Calculations on the sodium silver oxide NaAgO (P4/nmm, no. 129) with SevenNet-l3i5 (machine-learned potential) yield a ΔE vs. F4̄3m order of -47.26 meV/atom.

With MACE-MPA-0 (machine-learned potential), we obtain for Ti₂IrCu intermetallic (P4/mmm, no. 123) (remark: without LO-TO splitting) a top zone-centre optical mode of 266 1/cm.

With PET-OMAD-S (machine-learned potential), we obtain for VMo2TaC4 (R3m) a formation enthalpy of -0.26 eV per atom.

Calculations on ZrSi (zirconium monosilicide) (Cmmm, no. 65) with SCAN yield a calculated E_gap of 0.00 eV. Experiment gives ZrSi (B27, Pnma) a band gap of 0 eV (metallic, no gap).

Calculations on AgSrSF (P4/nmm, no. 129) (-1.2% uniaxial strain along [001]) with HSE06@PBE yield a calculated minimum direct energy gap of 2.396 eV.

Calculations on a two-dimensional crystal of SnNbSe₂Te₂ (+4.8% biaxial strain in its plane) with PBEsol yield an average DOS within approximately ±0.2 eV of the Fermi level of 0.440 states/eV per atom.

Calculations on the hafnium zirconium oxide HfZr₃O₈ (C222, no. 21) with PBE yield a formation enthalpy of -3.43 eV per atom.

Calculations on CuMgH₃F (Amm2, no. 38) with PBE yield an average DOS within approximately ±0.2 eV of the Fermi level of 0.081 states/eV per atom.

With GW (G0W0 from PBE), we obtain for β-SnSe (Cmcm) (+2% biaxial strain in the (010) plane) a calculated E_gap of 0.69 eV. When unstrained SnSe (orthorhombic Pnma layered) is measured, the band gap is 0.94 eV (powder, 300 K, diffuse reflectance).

With PET-OMAD-S+D3(BJ) (machine-learned potential), we obtain for PbBrI (F4̄3m, no. 216) (at 4 GPa) (remark: without LO-TO splitting) a top zone-centre optical mode of 121 1/cm.

Calculations on Sn₂Si₄C₅Ge (Pm, no. 6) (+1% uniaxial strain along [100]) with PBE yield a maximum first-shell bond length around carbon of 2.236 Å and an average lateral strain of -0.171 %.

Calculations on NaICl2 (R-3m) with SCAN yield a volume per atom of 30.1 Å³ per atom.

With PBEsol, we obtain for Mg₂SSe (P3m1, no. 156) a lowest ω_opt(Γ) (< 0 if imaginary) of 69.44 1/cm.

With PBE+U, we obtain for EuOs₄Pb₁₂ intermetallic (Im3̄, no. 204) a volume per atom of 29.0 Å³ per atom.

With PBE, we obtain for FeCo3B2 (Fmm2) an average DOS within approximately ±0.2 eV of the Fermi level of 0.990 states/eV per atom, a spin polarization near the Fermi level of -49.62 % and a largest atomic spin magnetic moment of 2.149 μB.

Calculations on the lithium tantalum oxide Li₅TaO₅ (C2/m, no. 12) (+1.6% uniaxial strain along [100]) with rSCAN (remark: doubtful) yield a CBM effective mass of 0.97 mₑ.